Simulation summary

- tetragonal RbMgAgTe2 (I-4m2): PET-OMAD-S+D3(BJ) (machine-learned potential) (remark: without LO-TO splitting) ω_max(Γ) 266 cm⁻¹
- orthorhombic CdHgZn2Se4 (Amm2): Stillinger-Weber (force field) (remark: without LO-TO splitting) ω_max(Γ) 312 cm⁻¹
- hexagonal BaRh (P63/mmc): MACE-MPA-0 (machine-learned potential) (remark: without LO-TO splitting) ω_max(Γ) 252 cm⁻¹
- monoclinic SrGaH5 (P21): PBEsol (remark: without LO-TO splitting) ω_max(Γ) 1925 cm⁻¹
- gray antimony (Sb), +3% biaxial strain in (10-10), no Poisson relaxation: r²SCAN (remark: without LO-TO splitting) ω_max(Γ) 158 cm⁻¹; vs experimental value: unstrained Sb (A7 (Sb-I), R-3m): highest zone-centre phonon = 149.8 cm⁻¹ (300 K, Raman spectroscopy)
- InAlSe2 (R3m): PBEsol (remark: without LO-TO splitting) ω_max(Γ) 342 cm⁻¹
- polar orthorhombic ZrO2, (010) plane strained biaxially by +1%: r²SCAN (remark: without LO-TO splitting) ω_max(Γ) 722 cm⁻¹; vs experimental value: unstrained ZrO2 (monoclinic, P21/c): highest zone-centre phonon = 753 cm⁻¹ (powder, Raman spectroscopy)
- HfSn2O6 (P-31m), on the lattice of HfPt2O6: PBEsol (remark: without LO-TO splitting) ω_max(Γ) 780 cm⁻¹
- Sr2Sc2O5 (P4/mmm), on the lattice of Ba2Sc2O5: PBEsol (remark: without LO-TO splitting) ω_max(Γ) 692 cm⁻¹
- CuPt-ordered In2AsSb: PET-OMAD-S (machine-learned potential) (remark: without LO-TO splitting) ω_max(Γ) 202 cm⁻¹
- cubic TiNi4Cu (F-43m), at the lattice parameters of ScNi4Cu: HISS (remark: without LO-TO splitting) ω_max(Γ) 401 cm⁻¹
- hexagonal SnCo3Ge2 (P6/mmm): MACE-MPA-0 (machine-learned potential) (remark: without LO-TO splitting) ω_max(Γ) 278 cm⁻¹